Calculated properties

monoclinic Zn4AuCdSr2 (Pm, #6) / rMS-RPBEl / density of electronic states g(E) within roughly 0.2 eV on either side of the Fermi level 0.545 states/eV per atom
triclinic C22H14 (P-1, #2), external pressure of 1 GPa / SCAN+rVV10 / volume per atom 8.3 Å³/atom [experimental value: C22H14 (P-1) at ambient pressure: volume 9.68 Å³/atom (293 K, diffraction)]
trigonal Tl2PtF6 (P-3m1, #164) / BEEF-vdW / c33 22.81 GPa / c44 4.46 GPa / Poisson's ratio (Hill) 0.354 / longitudinal acoustic velocity (polycrystalline average) 1.922 km s⁻¹ / aggregate shear-wave velocity VS 0.915 km s⁻¹ / elastic-constant Debye temperature TD 114.9 K
rhombohedral La2Te2S (R-3m, #166) / evGW0@r2SCAN / calculated direct gap Eg,dir 2.423 eV